DFT (LDA) predicts that chalcopyrite CdSnAs2 (I-42d) has a volume of 27.5 Å³/atom.
PBE+D3(BJ) gives demicheleite-(Cl) (BiSCl) a volume of 25.3 Å³/atom. Measurements on it find a volume of 25.79 Å³/atom (diffraction).
DFT-PBE predicts that V2Co2SnSi (P-4m2) has a volume of 14.8 Å³/atom.
WC predicts that HfZrO4 (I4_1/a) has a volume of 11.1 Å³/atom.
DFT-PBEsol gives AlSb (F-43m) a volume of 29.3 Å³/atom. As measured, it has a volume of 28.86 Å³/atom (diffraction).
DFT-PBEsol gives Al3InN4 (Pm-3m) a volume of 9.6 Å³/atom.
DFT-PBEsol predicts that Cu2ClBr (Pmc21) has a volume of 20.1 Å³/atom.
PET-MAD-S 1.6 (machine-learned potential) gives Mg4Cu3AuSn4 (P-43m) a volume of 20.4 Å³/atom.